DFT results

r2SCAN run on As2BaCdSr (space group Cmc21), lattice parameters set to BaSrMgAs2 values (remark: doubtful) finished: average electronic part of the relative permittivity = 9.125, direction-averaged n(0) = 3.021
PBEsol run on BeHgZn2S4 (space group R3m), +1.5% uniaxial strain along [1-100] (remark: doubtful) finished: average electronic part of the relative permittivity = 6.810, direction-averaged n(0) = 2.610
r2SCAN+D3(BJ)-ATM run on digallium triselenide (Ga2Se3) (space group I41md), +2.4% isotropic strain within the (001) plane finished: average electronic part of the relative permittivity = 5.370, direction-averaged n(0) = 2.317, birefringence (ne − no) = -0.095 [experimental value: unstrained Ga2Se3 (F-43m): refractive index = 2.7 (Wemple-DiDomenico fit to the index from reflectance below the gap); unstrained Ga2Se3 (phase not stated): electronic permittivity = 8.9]
r2SCAN+D3(BJ) run on BaSr3I4Br4 (space group Pm) finished: average electronic part of the relative permittivity = 3.845, direction-averaged n(0) = 1.961